DFT results

Ag1 Al4 Cu1 (space group P4/mmm)
functional: GGA-PBEsol
remark: without LO-TO splitting
top optical phonon: 316 cm⁻¹

cadmium gallium selenide (space group P4̄2m), lattice parameters set to ZnGa₂Se₄ values
functional: GGA-PBEsol
remark: without LO-TO splitting
top optical phonon: 271 cm⁻¹
observed: unstrained CdGa2Se4 (I-4): highest zone-centre phonon = 257 cm⁻¹ (single crystal, room-temperature Raman)

CaZrN2 (space group R-3m), at 12 GPa
functional: r²SCAN
remark: without LO-TO splitting
top optical phonon: 655 cm⁻¹

Mg2STe (space group P3m1)
functional: GGA-PBEsol
remark: without LO-TO splitting
top optical phonon: 343 cm⁻¹

Ba4 O5 Pb1 (space group I4), biaxial ε∥ = +1%, (001) plane
functional: r²SCAN
remark: without LO-TO splitting
top optical phonon: 402 cm⁻¹

MgHgSe2 (space group P3m1)
functional: SevenNet-l3i5 (machine-learned potential)
remark: without LO-TO splitting
top optical phonon: 268 cm⁻¹

O4 P1 Rb2 Tl1 (space group I4̄2m)
functional: HSE
remark: without LO-TO splitting
top optical phonon: 991 cm⁻¹

O11 Ta2 W2 (space group R3̄m)
functional: rVV10
remark: without LO-TO splitting
top optical phonon: 1027 cm⁻¹